DFT results

At the MS2 level, rock-salt NbC (Fm-3m) shows an atomic volume of 11.1 Å3/atom. As measured, it has a volume of 11.16 Å³/atom (diffraction).
At the OFR2 level, AlInB4 (Pmmm) (1 + 1 superlattice) shows a mean density of states in a window of roughly ±0.4 eV centred on EF of 0.160 states/eV per atom.
According to PBEsol, Sc2SeSF2 (Pmm2) (3 + 3 superlattice) has an atomic volume of 14.1 Å3/atom.
According to r2SCAN, BaAu2Ga2 (P4/nmm) has a spectral reflectance at 589 nm of 66.89 %, an index of refraction at 589 nm of 2.131, an Im(ñ) at 589 nm of 3.993, an index of refraction at 193 nm of 1.156 and an Im(ñ) at 193 nm of 1.909.